{"compound": "Cs2CdGeS4", "space_group": "Fddd", "method": "r2SCAN+rVV10", "cell volume per atom [Å³ per atom]": 31.8}
{"compound": "SrTeSe2", "space_group": "Cmc2_1", "method": "r2SCAN+rVV10", "cell volume per atom [Å³ per atom]": 31.3}
{"compound": "Y6PtAs2Se3", "space_group": "C2/m", "method": "r2SCAN", "cell volume per atom [Å³ per atom]": 24.5}
{"compound": "LuTa3O9", "space_group": "Pnma", "method": "r2SCAN", "cell volume per atom [Å³ per atom]": 11.5}
{"compound": "BaSiSe3", "space_group": "P2_1/c", "method": "r2SCAN+rVV10", "cell volume per atom [Å³ per atom]": 33.4}
{"compound": "Rb2CdCl2F2", "space_group": "I4/mmm", "method": "r2SCAN+rVV10", "cell volume per atom [Å³ per atom]": 23.1}
{"compound": "Ti3CAsN", "space_group": "P-3m1", "method": "r2SCAN", "cell volume per atom [Å³ per atom]": 11.9}
{"compound": "YSc3Ir2", "space_group": "Pmc2_1", "method": "r2SCAN", "cell volume per atom [Å³ per atom]": 20.9}
{"compound": "Cu4TeSe2S", "space_group": "I-4", "method": "r2SCAN", "cell volume per atom [Å³ per atom]": 20.4}
{"compound": "La3Ir2Ge7", "space_group": "Cmmm", "method": "r2SCAN", "cell volume per atom [Å³ per atom]": 21.2}
{"compound": "AuCu3-type PrSn3", "experiment": "volume = 26.37 Å³/atom (diffraction)", "method": "r2SCAN", "cell volume per atom [Å³ per atom]": 27.3}
{"compound": "Li3PaV2Te6", "space_group": "C2/m", "method": "r2SCAN+rVV10", "cell volume per atom [Å³ per atom]": 25.1}